PBE+D3(BJ) run on 1T-stannic sulfide, ε_biax = -2.4% in the (0001) plane finished: ε⊥ (normal to the (0001) plane) = 2.017 %
PBEsol run on cesium hexaiodotellurate(IV) (Fm-3m, cubic), strained +3.6% in shear between [110] and [001] (remark: without LO-TO splitting) finished: top zone-centre optical mode = 164 cm^-1
PET-OMat-S (machine-learned potential) run on CaMnSb2 (I4/mmm, tetragonal) (remark: not the ground state; without LO-TO splitting) finished: top zone-centre optical mode = 206 cm^-1
PBEsol run on CsAgO (I4/mmm, tetragonal), under 4 GPa pressure finished: cell length a = 9.647 Å, c-axis lattice parameter = 5.909 Å, D_calc = 6.203 g/cm^3, average nearest-neighbour interatomic distance = 2.283 Å, d_min(Cs–first shell) = 2.813 Å, maximum distance from Cs to its first-shell neighbors = 2.955 Å; vs experiment: CsAgO (I4/mmm) at ambient pressure: a = 10.243, c = 6.168 Å (diffraction); CsAgO (KAgO type, I-4) at ambient pressure: density = 5.26 g/cm³ (X-ray density)
PBE run on NiAs-type PtSn finished: cell length a = 4.185 Å, c-axis lattice parameter = 5.512 Å, D_calc = 12.47 g/cm^3, average nearest-neighbour interatomic distance = 2.769 Å; vs experiment: a = 4.104, c = 5.436 Å (NiAs type, 298 K), density = 13.18 g/cm³ (niggliite, nickeline group)
PBEsol run on CdHgS2 (P3m1, trigonal), +1% uniaxial deformation along [11-20] finished: total energy per atom referenced to zero strain = 0.336 meV/atom, uniaxial normal stress (compression negative) = 0.482 GPa
PBEsol run on Nb2BAs (P6_3/mmc, hexagonal) finished: near-Fermi-level density of states (DOS, window half-width ≈ 0.2 eV) = 0.304 states/eV per atom
PBE run on NaLi2Bi3S6 (C2/m), +1.5% biaxial strain in the (010) plane finished: me* = 0.26 m₀